Simulation summary

formula & space group & method & result & experiment \\
\hline
intermetallic Y₂Zn₁₇ & R-3m, #166 & DFT (r2SCAN) & cell volume per atom 15.5 A^3/atom & volume 16.07 Å³/atom (diffraction) \\
zinc manganese sulfide (Zn₃MnS₄) & P3m1, #156 & r2SCAN, for one domain at 0 K & magnitude of the longitudinal piezoelectric coefficient d33 along c 2.2 pC/N & - \\